Calculated properties

- AgAlGeSe₄ (space group No. 82): hybrid DFT (HSE06) calculated VBM–CBM gap 2.4 eV; vs lab value: AgAlGeSe4 (phase not stated): optical gap = 2.02 eV (298 K)
- B2 ScRu: revTPSS heat of formation -0.5 eV/atom; vs lab value: formation enthalpy = -89 kJ/mol (powder, direct synthesis calorimetry)
- Ti₈C₄N (space group No. 166): DFT (r2SCAN) heat of formation -1.0 eV/atom
- Hf₃Si₂ (space group No. 127): optB86b-vdW ρ 11.01 g/cc, energy above the lowest-energy combination of other phases -23 meV/atom, total density of states (TDOS) at EF 0.72 per eV per atom; vs lab value: density = 10.92 g/cm³ (U3Si2 type)
- CaY₂Se₂S₂ (space group No. 10): a fit to the RPA's screening (on r²SCAN's bands) inverse screening length 1.23 Å⁻¹
- cadmium tetraphosphide (space group No. 14): DFT (r2SCAN) calculated Eg^dir 0.81 eV; vs lab value: band gap = 0.91 eV
- Sr₄Cu₃Mn₂O₄Se₄ (space group No. 72): DFT (r2SCAN) G 50 GPa, elastic modulus 125 GPa
- TiNb5 (space group C2/m), (310) surface: DFT (r2SCAN) electron work function 4.6 eV
- OsAs₄ (space group No. 12), temperature: 300, mass of: Os, mass: 55.8: Boltzmann equation in r²SCAN, with Os's mass set to 55.8 share of κ_lat due to interband phonon tunnelling at 300 K (r2SCAN, Boltzmann equation, mass substitution on one element) 0.17 %, four-phonon contribution to the total scattering rate of heat-carrying phonons at 300 K with one element's mass modified (BTE, r2SCAN) 3.9 %, phonon MFP at 50% κL accumulation at 300 K from the r2SCAN BTE with the atomic mass of one element modified 100.5 nm, BTE-calculated LTC along the a axis at 300 K using r2SCAN with one element assigned a different mass 31.69 W/(m·K), r2SCAN lattice thermal conductivity κ_lat in the b direction at 300 K from the Boltzmann transport equation with one element's mass altered 32.78 W/(m·K), lattice thermal conductivity along the c axis at 300 K (BTE, r2SCAN, one element's mass modified) 23.16 W/(m·K)
- (111) cesium hexafluorogermanate surface (space group No. 225): DFT (r2SCAN) IP 8.2 eV
- NdCu₃S₃ (space group No. 162): hybrid DFT (HSE06) (remark: 4f levels left out) calculated VBM–CBM gap 2.0 eV
- MnNiSb2 (space group P-3m1): DFT (r2SCAN) mean atomic volume 19 Å3/atom
- La2Pd4Si3P (space group P4mm): DFT (r2SCAN) calculated VBM–CBM gap 0.0 eV
- CaLaFeMoO₆ (space group No. 7): r²SCAN+U, with HSE06's ε∞ wavenumber of the highest vibrational mode at the Brillouin zone center with TO–LO splitting 710 cm^-1, greatest of the three principal refractive indices 2.67
- Ta₂VC₃ (space group No. 12): DFT (r2SCAN) ρ 11.79 g/cc, energy above the lowest-energy combination of other phases 45 meV/atom, crystal binding energy relative to isolated atoms 7.85 eV/atom, total density of states (TDOS) at EF 0.31 per eV per atom
- Hf₄AlP (space group No. 124): DFT (r2SCAN) ρ 11.34 g/cc, energy above the lowest-energy combination of other phases 43 meV/atom, total density of states (TDOS) at EF 0.39 per eV per atom